ordered In0.25Ga0.75Se in P3m1 by HSE06+D3(BJ) → calculated band gap 1.4 eV
willemite-II Si3N4, +3% uniaxial deformation along [001] by PBE → volume 10 Å³ per atom; vs observed: unstrained Si3N4 (P63/m): volume = 10.39 Å³/atom (200 K, diffraction)
Ni5Pt2IrSi8 in Pm, +1.2% equibiaxial strain in (001) by r²SCAN+rVV10 → DOS within ~0.4 eV of EF 0.251 states/eV per atom, strain energy per atom 4.257 meV atom⁻¹, average in-plane normal stress (+ tensile, − compressive) 4.295 GPa
trigonal Se in P3121 by PBE → volume 30 Å³ per atom; vs observed: volume = 27.10 Å³/atom (diffraction)